1. (11-20) Cu<sub>2</sub>PdSc<sub>4</sub>Mg surface in #166, slab thickness = 11.7 Å: r2SCAN+D3(BJ) density of electronic states g(E) within roughly 0.2 eV on either side of the Fermi level 0.822 states/eV per atom
2. Cr<sub>2</sub>W<sub>3</sub> in #123: TM (remark: doubtful: it includes the strain energy of another functional's geometry) enthalpy of formation 0.06 eV atom⁻¹
3. omega-phase titanium, substitutional Re (ReTi) (11-fold site), 1/36 substitution: r2SCAN+rVV10+SOC energy of substitution -0.20 eV
4. (11-20) sodium hydrogen sulfide surface in #160, slab thickness = 15.5 Å: r2SCAN+D4 valence band maximum below the vacuum level 5.65 eV
5. B2 MnNi, Ni-site In (InNi), 1/16 substitution: PBEsol density of electronic states g(E) within roughly 0.4 eV on either side of the Fermi level 0.810 states/eV per atom, spin polarization near the Fermi level -44.95 %, highest spin magnetic moment among all atomic sites 3.435 μ_B
6. Sn<sub>3</sub>Pd<sub>3</sub>Cu<sub>5</sub> in #8: PET-OMat-S (machine-learned potential) bulk modulus K 114 GPa
7. HfCaLi<sub>2</sub>F<sub>8</sub> in #82, neutral H interstitial (H<sub>i</sub>), 24-atom supercell, elemental reference states: vdW-DF (remark: doubtful: it includes the strain energy of another functional's geometry) formation energy E<sub>f</sub> 2.88 eV
8. (100) CuBaAs surface in #109, slab thickness = 4.4 Å: optPBE-vdW (remark: doubtful: the gap is so narrow that the bands may be crossed or inverted) calculated smallest valence-to-conduction band gap at the same k-point 0.120 eV
9. CaPd2GeSi in I4mm, (100) surface, 6.3 Å film: r²SCAN γ<sub>surf</sub> 1.19 J/m2
10. germanium phosphide in #160: r²SCAN (remark: doubtful: it includes the strain energy of another functional's geometry) enthalpy of formation -0.02 eV atom⁻¹; vs observed: GeP (C2/m): formation enthalpy = -24.37 kJ/mol, or -0.1263 eV/atom (298 K, dissociation pressure)
11. La4AgZn3 in P4/mmm: HSE06 density of electronic states g(E) within roughly 0.4 eV on either side of the Fermi level 0.777 states/eV per atom
12. SnNiY in #189: PET-OMat-S (machine-learned potential) bulk modulus K 93 GPa
13. Ni<sub>4</sub>Hf in #87: r2SCAN+rVV10 cell volume per atom 12.1 Å3/atom
14. ordered PbS<sub>0.625</sub>Se<sub>0.375</sub> in #2: r²SCAN lattice constant a 4.277 Å, unit-cell edge length b 9.568 Å, unit-cell edge length c 11.32 Å
15. Ca<sub>2</sub>RaSb<sub>2</sub> in #164: r²SCAN lattice constant a 5.219 Å, unit-cell edge length c 8.607 Å
16. (001) SnIn<sub>4</sub>Mg<sub>4</sub> surface in #139, slab thickness = 4.4 Å: v2-sregTM work function 3.77 eV